{"compound": "Ruddlesden-Popper Sr2ZrO4", "system": "uniaxially strained by +0.5% along [110]", "method": "r2SCAN meta-GGA", "mean atomic volume [Å^3/atom]": 15.6}
{"compound": "MnTi2SnO6", "space_group": "R3", "method": "DFT (PBEsol)", "E_form [eV per atom]": -2.29}
{"compound": "AlB3N4", "space_group": "Imm2", "system": "at 1.5 GPa", "method": "rev-vdW-DF2", "mean atomic volume [Å^3/atom]": 9.9}
{"compound": "orthorhombic cesium lead bromide", "method": "HSEsol", "computed direct gap E_g,dir [eV]": 3.768}
{"compound": "Pt3Zn3Sn2", "space_group": "P-6m2", "system": "+3% biaxial strain parallel to (0001)", "method": "DFT (PBEsol)", "strain component in the direction normal to (0001) [%]": -2.821}
{"compound": "carbon", "system": "two-dimensional crystal, isotropic in-plane strain of -1.5%", "method": "DFT-LDA", "strain-induced change in total energy [meV atom⁻¹]": 16.38, "mean normal membrane stress (tension positive) [N/m]": -6.972}
{"compound": "TiBiSc2O6", "space_group": "R3", "method": "DFT (PBE)", "remark": "doubtful: it includes the strain energy of another functional's geometry", "E_form [eV per atom]": -2.72}
{"compound": "Sc2CN", "space_group": "R-3m", "method": "r2SCAN meta-GGA", "computed bandgap energy [eV]": 0.00}
{"compound": "Re3N", "space_group": "P-6m2", "system": "+2% biaxial strain parallel to (11-20)", "method": "r2SCAN meta-GGA", "computed bandgap energy [eV]": 0.00}
{"compound": "wurtzite GaP", "space_group": "P63mc", "method": "r2SCAN meta-GGA", "remark": "without LO-TO splitting", "ω_max(Γ) [1/cm]": 375, "experiment": "GaP (zinc blende, F-43m): highest zone-centre phonon = 367 cm⁻¹ (Raman spectroscopy)"}
{"compound": "WMoGe2Si2", "space_group": "Cm", "system": "+2% biaxial strain in the (001) plane", "method": "AM05", "density of electronic states g(E) within roughly 0.4 eV on either side of the Fermi level [states/eV per atom]": 0.204, "strain-induced change in total energy [meV atom⁻¹]": 17.44, "average in-plane stress (tensile positive) [GPa]": 9.528}
{"compound": "nickel", "method": "WC", "density of states at the Fermi level [states/eV per atom]": 1.617, "mean Fermi velocity ⟨v_F⟩ [10⁵ m/s]": 3.031, "spin polarization near the Fermi level [%]": -79.11, "single-crystal elastic constant C11 [GPa]": 279.8, "single-crystal elastic constant C12 [GPa]": 170.8, "maximum local spin moment [μ_B]": 0.664, "experiment": "C11 = 247 GPa (cubic, single crystal, 298 K), C12 = 147 GPa (cubic, single crystal, 298 K), ordered moment = 0.6 μB (for Ni, reduced to saturation at 0 K)"}